Calculated properties

## MgCdPb2As4 (I-4)
PBEsol results
remark: without LO-TO splitting
top optical phonon: 284 cm⁻¹

## ordered TiS0.5Se0.5Te (#156)
rVV10 results
remark: without LO-TO splitting
top optical phonon: 320 cm⁻¹

## ordered In0.75Al0.25P (#25)
r²SCAN results
remark: without LO-TO splitting
top optical phonon: 415 cm⁻¹

## AlSnCsF6 (#1)
PBEsol results
remark: without LO-TO splitting
top optical phonon: 602 cm⁻¹

## MoSi (P4/nmm)
PBEsol results
remark: without LO-TO splitting
top optical phonon: 380 cm⁻¹

## PbMn3 (#194)
HSE12s results
remark: without LO-TO splitting
top optical phonon: 182 cm⁻¹

## 6H-SiC, pressure: 2.5 GPa
PBEsol results
remark: without LO-TO splitting
top optical phonon: 942 cm⁻¹
experiment: SiC (3C (zinc blende), F-43m) at ambient pressure: highest zone-centre phonon 797.5 cm⁻¹ (292 K, FTIR reflectance)

## IrLiRb2O6 (#225)
PBEsol results
remark: without LO-TO splitting
top optical phonon: 751 cm⁻¹